| compound | space group | system | method | remark | result | observed |
|---|---|---|---|---|---|---|
| Co₇Al | Fm-3m, cubic | - | OFR2 | - | cell volume per atom 10.7 Å³ per atom | - |
| Zr₆Ge₂N | P-31m, trigonal | (11-20) plane strained biaxially by +1% | r2SCAN | - | cell volume per atom 20.7 Å³ per atom | - |
| ReTe₂Cl₁₂ | P-1, triclinic | +2.4% uniaxial strain parallel to [001] | GW (G₀W₀@r²SCAN) | - | theoretical bandgap energy 2.60 eV | - |
| Cs₃RhH₆ | Fm-3m, cubic | - | r2SCAN | - | theoretical bandgap energy 3.10 eV | - |
| ordered Mg₀.₅Zn₀.₅Se | R3m, rhombohedral | - | GW (G₀W₀@PBEsol) | - | theoretical lowest direct bandgap 2.703 eV | - |
| PbTe | P63/mmc | -1% uniaxial strain along [0001] | SCAN | - | cell volume per atom 34.6 Å³ per atom | unstrained PbTe (Fm-3m): volume = 33.73 Å³/atom (diffraction) |
| titanium(IV) telluride (TiTe₂) | Cmce, orthorhombic | - | r²SCAN+rVV10 | - | ρ 5.912 g/cm^3; mean nearest-neighbor separation 2.769 angstrom; length of lattice vector a 3.788 angstrom; lattice constant b 6.514 angstrom; lattice parameter c 13.80 angstrom; mean distance d_avg of the 6 nearest atoms from the Ti site 2.770 angstrom | TiTe2 (CdI2 type, P-3m1): density = 6.26 g/cm³ (X-ray diffraction) |
| LiLa₂AuO₂Se₂ | P-4m2, tetragonal | - | MACE-MPA-0+D3(BJ) (machine-learned potential) | without LO-TO splitting | ω_max(Γ) 449 1/cm | - |
| AlCo | Pnma, orthorhombic | - | rev-vdW-DF2 | - | average DOS within approximately ±0.2 eV of the Fermi level 0.893 states/eV per atom | - |
| SrCoPdO₆ | P-31m, trigonal | -2% uniaxial strain parallel to [0001] | PBEsol | doubtful | strain energy 1.441 meV per atom | - |
| Ru₃CoCu₆Al₂ | Cm, monoclinic | - | HSE06 | - | average DOS within approximately ±0.4 eV of the Fermi level 0.334 states/eV per atom; spin polarization near the Fermi level -12.79 %; largest on-site spin moment 2.230 μ_B | - |
| molybdic anhydride (MoO₃) | Cmcm, orthorhombic | (100) plane strained biaxially by +1.6% | HSE06 | - | theoretical lowest direct bandgap 1.919 eV | MoO3 (orthorhombic alpha-MoO3, Pnma): smallest direct gap = 3.2 eV (nanostructure, diffuse reflectance spectroscopy) |